Computed values

Calculations on Al1 C2 Nb1 Ti2 in P63/mmc with DFT (PBEsol) yield a shear modulus of 124 GPa and a Young's modulus of 301 GPa.
Calculations on C2 Hf1 Ta1 in I41/amd with DFT (r2SCAN) yield a shear modulus of 220 GPa and a Young's modulus of 528 GPa. In the lab, C2 Hf1 Ta1 (alloy, Fm-3m) shows a Young's modulus of 549 GPa (95.7% dense).
Calculations on Ag2 S1 Te1 in Cmc21 with r²SCAN+rVV10 yield a shear modulus of 9 GPa and a Young's modulus of 25 GPa.
Calculations on Cu1 Gd2 O4 in I4/mmm with r²SCAN+U yield a shear modulus of 70 GPa and a Young's modulus of 182 GPa.
Calculations on half-Heusler TiFeSb with DFT (r2SCAN) yield a shear modulus of 65 GPa and a Young's modulus of 160 GPa.
With r²SCAN+rVV10, we obtain for Cu1 Te4 Y1 Zn2 in R3m a shear modulus of 25 GPa and a Young's modulus of 66 GPa.
With DFT (PBEsol), we obtain for In1 N2 Y2 Zr1 in P63/mmc a shear modulus of 79 GPa and a Young's modulus of 195 GPa.
Calculations on O7 Te2 Tl2 in P1 with DFT (r2SCAN) yield a shear modulus of 31 GPa and a Young's modulus of 82 GPa.
Calculations on MgCrRhO4 in Imma with r²SCAN+U yield a shear modulus of 64 GPa and a Young's modulus of 171 GPa.
With DFT (r2SCAN), we obtain for RuBe3 in I4/mmm a shear modulus of 142 GPa and a Young's modulus of 340 GPa.
With DFT (r2SCAN), we obtain for rock-salt InN in Fm-3m a shear modulus of 110 GPa and a Young's modulus of 275 GPa.
Calculations on Ag1 Al1 Ge1 Se4 in I-4 with r²SCAN+rVV10 yield a shear modulus of 19 GPa and a Young's modulus of 49 GPa.
Calculations on Ca1 Hg1 O6 Ti2 in Pmn21 with DFT (r2SCAN) yield a shear modulus of 73 GPa and a Young's modulus of 184 GPa.
With r²SCAN+rVV10, we obtain for KAl3SnP4 in P3m1 a shear modulus of 34 GPa and a Young's modulus of 86 GPa.
With DFT (r2SCAN), we obtain for CdZnBr4 in I41cd a shear modulus of 4 GPa and a Young's modulus of 11 GPa.
With DFT (r2SCAN), we obtain for O2 Si7 Y2 in R-3m a shear modulus of 64 GPa and a Young's modulus of 159 GPa.
Calculations on Br1 In1 in Cmcm with DFT (r2SCAN) yield a shear modulus of 8 GPa and a Young's modulus of 21 GPa.
Calculations on BaBi2Si3O9(TeO3) in P213 with DFT (r2SCAN) yield a shear modulus of 52 GPa and a Young's modulus of 125 GPa.
Calculations on RhCdBi in F-43m with r²SCAN+rVV10 yield a shear modulus of 25 GPa and a Young's modulus of 68 GPa.
Calculations on CuAsTe in Pnma with DFT (r2SCAN) yield a shear modulus of 23 GPa and a Young's modulus of 61 GPa.
With DFT (r2SCAN), we obtain for Cs1 Hf3 Sb5 in P6/mmm a shear modulus of 12 GPa and a Young's modulus of 31 GPa.
With r²SCAN+rVV10, we obtain for Ge3 S8 Si1 in P-42m a shear modulus of 20 GPa and a Young's modulus of 50 GPa.
Calculations on B6 Nb4 P2 Sc1 in P-6m2 with DFT (r2SCAN) yield a shear modulus of 195 GPa and a Young's modulus of 458 GPa.
With DFT (r2SCAN), we obtain for Zr4B6S in P-6m2 a shear modulus of 196 GPa and a Young's modulus of 454 GPa.